Calculations on Si$_2$GeO$_6$ (C2) with rigid-ion Morse (force field) yield a volume of 13.7 Å³/atom.
Calculations on lead zirconate titanate 50/50 (Pmm2) with PBEsol yield a volume of 13.6 Å³/atom.
In experiments on ErTaO4 (P2/c), the volume is 12.17 Å³/atom (diffraction). Calculations on erbium orthotantalate (I$\bar{4}$m2) with PBEsol yield a volume of 14.5 Å³/atom.
In the lab, TaC (Fm-3m) shows a volume of 11.04 Å³/atom (diffraction). With PBEsol, we obtain for B1 tantalum(IV) carbide a volume of 11.0 Å³/atom.
Calculations on Fe$_7$Co$_4$Ni$_3$ (P4/mmm) (under 16 GPa pressure) with PBEsol yield a volume of 10.3 Å³/atom.
Calculations on MnNiSe$_2$ (R$\bar{3}$m) with optB88-vdW (remark: doubtful) yield a volume of 17.4 Å³/atom.
Calculations on Ga$_5$AlN$_6$ (Cm) with GFN1-xTB (tight binding) yield a volume of 12.9 Å³/atom.
Calculations on tetrachlorostannane (P2/c) with SevenNet-l3i5+D3(BJ) (machine-learned potential) yield a volume of 27.3 Å³/atom.
Calculations on zinc-blende BeSe (F-43m) with PBE yield a volume of 17.4 Å³/atom.
Calculations on VTiSi$_2$ (Cmmm) (uniaxial [001] strain of +1.5%) with PBEsol yield a volume of 13.4 Å³/atom.
Experiment gives unstrained NiSi2 (Fm-3m) a volume of 13.17 Å³/atom (diffraction). Calculations on nickel disilicide (Fm$\bar{3}$m) (uniaxial [111] strain of +1%) with PBE yield a volume of 13.5 Å³/atom.
With PET-MAD-S 1.6 (machine-learned potential), we obtain for HfWO$_4$ (Cmmm) (uniaxial [001] strain of -1%) a volume of 11.9 Å³/atom.